Formula & Space group & Case & Method & Poisson's ratio (Hill) & Longitudinal wave speed c_L in a polycrystal [km s⁻¹] & Shear sound speed (polycrystalline) [km s⁻¹] & Debye temperature from elastic constants [K] & lab value \\
\hline
cubic perovskite BaMoO3 & Pm-3m, cubic & - & r²SCAN & 0.293 & 6.715 & 3.635 & 510.9 & - \\
thallium chloride & Fm-3m, cubic & - & LDA & 0.363 & 2.511 & 1.163 & 125.3 & TlCl (CsCl type, Pm-3m): longitudinal speed of sound = 2.271 km/s (298 K, Hill average from single-crystal constants, ultrasonic pulse), transverse speed of sound = 1.159 km/s (298 K, Hill average from single-crystal constants, ultrasonic pulse), Debye temperature = 125.6 K (300 K, from elastic constants, Hill average from single-crystal constants); TlCl (Pm-3m): Poisson's ratio = 0.33 \\
Mo3Pt & Pm-3m & - & GGA-PBE & 0.310 & 5.730 & 3.009 & 399.8 & - \\
rock-salt indium nitride & Fm-3m, cubic & - & r²SCAN & 0.256 & 6.282 & 3.599 & 511.3 & InN (P63mc): Debye temperature = 660 K (calorimetric, fit over narrow temperature range, heat capacity Debye fit) \\
Ag & Fm-3m & - & PBE+SOC & 0.365 & 3.566 & 1.646 & 210.7 & Poisson's ratio = 0.38 (298 K), longitudinal speed of sound = 3600 m/s (typical value), transverse speed of sound = 1590 m/s, or 1.59 km/s (from measured elastic properties), Debye temperature = 215 K (fcc, 298 K) \\
zinc oxide & F-43m, cubic & - & GGA-PBEsol & 0.375 & 5.891 & 2.634 & 388.1 & ZnO (P63mc): Poisson's ratio = 0.345 (isotropic average of measured elastic constants); ZnO (wurtzite, P63mc): transverse speed of sound = 2945 m/s, Debye temperature = 416 K (extrapolated to 0 K); ZnO (zincite, P63mc): longitudinal speed of sound = 6.4 km/s \\
Al1 Ga1 O3 & Pm-3m, cubic & - & LDA & 0.323 & 7.497 & 3.836 & 608.7 & - \\
aluminum phosphide & F-43m, cubic & in the unit cell of AlAs & optB88-vdW & 0.138 & 7.232 & 4.686 & 534.1 & unstrained AlP (F-43m): Debye temperature = 687 K (300 K) \\
full-Heusler AlTaFe2 & Fm-3m & - & r²SCAN & 0.225 & 6.576 & 3.916 & 554.3 & - \\
AgVO3 & Fd-3m & - & GGA-PBE & 0.398 & 5.759 & 2.370 & 345.2 & - \\
titanium orthosilicate & F-43m, cubic & - & GGA-PBE & 0.392 & 8.869 & 3.735 & 456.1 & - \\
magnesium thiochromite & Fd-3m, cubic & at 5 GPa & GGA-PBE & 0.376 & 6.455 & 2.879 & 369.4 & - \\